When La2Ir3AuGe4 [#115] is calculated with r²SCAN, the L* is 72, the a* (CIELAB colour) is 5, the CIE b* is 4 and the chroma C* is 6. When RbBiZnTe3 [#11] is calculated with r2SCAN+rVV10, the E_hull is 16 meV per atom, the cohesive energy of the solid is 2.74 eV per atom, the mass density is 5.65 g/cm^3 and the E_form (SOC) is -0.602 eV per atom. When YCu4In8 [#139] is calculated with r²SCAN, the interband ε_2 at 0.5 eV is 106, the interband ε_2 at 0.75 eV is 73, the interband ε_2 at 1 eV is 64, the interband ε_2 at 1.25 eV is 62, the interband ε_2 at 1.5 eV is 49 and the interband ε_2 at 2 eV is 33. When Ni8AlAs2 [Immm] is calculated with r²SCAN, the Drude plasma energy ħΩ_p is 3.45 eV, the RMS Fermi velocity is 3.33 ×10⁵ m/s, the electrical resistivity times electron MFP is 14.8 ×10⁻¹⁶ Ω m², the ħω_p,min is 2.87 eV, the maximum plasma frequency is 4.09 eV and the ρλ product along the best axis is 10.8 ×10⁻¹⁶ Ω m². We ran r2SCAN+U on Mg30MnNbO32 [#123] and found that its site-projected magnetic moment of Mn is 4.20 μB and its site-projected magnetic moment of Nb is -1.43 μB. When Na2MgNpS4 [P2/m] is calculated with r²SCAN, the mean atomic volume is 21.6 Å³/atom. We ran r2SCAN+rVV10 on LuAg3Cl6 [#148] and found that its E_hull is 18 meV per atom, its cohesive energy of the solid is 3.63 eV per atom and its mass density is 4.91 g/cm^3. When low-temperature monoclinic barium bismuthate [#14] is calculated with r²SCAN, the mean atomic volume is 16.6 Å³/atom. When it is measured, the volume is 16.36 Å³/atom (diffraction). We ran r2SCAN+rVV10 on Y8CAs3Se3 [R-3m] and found that its mean atomic volume is 24.7 Å³/atom. We ran r²SCAN on Zr9Ni11 [#87] and found that its maximum ρλ over the transport axes is 26.6 ×10⁻¹⁶ Ω m². When Cs4PoS [#123] is calculated with r2SCAN+rVV10, the effective mass of conduction electrons within the a–b plane is 0.37 m_e and the m_e*[001] is 0.31 m_e. We ran HSE06 on La2Pd4InAs3 [#115] and found that its computed band gap is 0.00 eV. We ran r²SCAN on BaSr2Zn [P4mm] and found that its modulus of elasticity in shear is 10.4 GPa, its elastic modulus is 25.5 GPa, its Poisson's ratio (μ) is 0.23, its mass density is 3.54 g/cm^3, its incompressibility K is 15.8 GPa and its A^U is 0.20. We ran r²SCAN on P2TeO7 [#2] and found that its in-plane conduction-band effective mass is 1.9 m_e, its electron DOS effective mass is 1.7 m_e, its N_c at 300 K is 5.6e+19 cm⁻³, its energy distance from the lowest conduction band to the next is 0.37 eV, its effective hole mass is 3.6 m_e and its in-plane hole mass is 5.0 m_e. When CaIn3Ga [#12] is calculated with r²SCAN, the interband ε_2 at 3 eV is 12 and the interband ε_2 at 5 eV is 2.8. When BaCoGa4 [Pmma] is calculated with r²SCAN, the average Bader volume of Ba is 27.3 Å3, the average Bader volume of Co is 15.0 Å3 and the average Bader volume of Ga is 19.6 Å3. When CaCu2AgAs2 [P-3m1] is calculated with r²SCAN, the Fermi-level DOS projected onto Ca 3d orbitals (per eV per Ca atom) is 0.21, the Fermi-level DOS projected onto Cu 3d orbitals (per eV per Cu atom) is 0.29, the Fermi-level DOS projected onto Ag 4d orbitals (per eV per Ag atom) is 0.18, the Fermi-level DOS projected onto As 4s orbitals (per eV per As atom) is 0.018 and the Fermi-level DOS projected onto As 4p orbitals (per eV per As atom) is 0.87. We ran r²SCAN on Pd4GeAs [#62] and found that its Drude plasma energy ħΩ_p is 3.40 eV, its RMS Fermi velocity is 4.57 ×10⁵ m/s, its electrical resistivity times electron MFP is 21.9 ×10⁻¹⁶ Ω m², its ħω_p,min is 3.19 eV, its maximum plasma frequency is 3.58 eV and its ρλ product along the best axis is 19.1 ×10⁻¹⁶ Ω m². We ran r²SCAN on Y5ZnS4 [I4/m] and found that its formation energy from the elements is -1.90 eV per atom. We ran HSE06 on Ca2NiIrN2 [Pmmm] and found that its computed band gap is 0.00 eV. We ran r²SCAN on Y8Se [#189] and found that its first-neighbor distance r(Y–Se) is 3.00 Å and its closest Y–Y contact distance is 3.40 Å. When MgCd2MnTe4 [#25] is calculated with r2SCAN + SOC, the MAE per unit volume is 0.029 MJ/m³ and the magnetic anisotropy energy (MAE) is 0.048 meV per magnetic atom. We ran r²SCAN on alpha-Hg2Te2O7 and found that its E_hull is 6 meV per atom, its cohesive energy of the solid is 3.13 eV per atom, its mass density is 8.48 g/cm^3 and its E_form (SOC) is -0.812 eV per atom. We ran r²SCAN on Mg3TiO2(BO3)2 [#26] and found that its compression modulus is 147 GPa.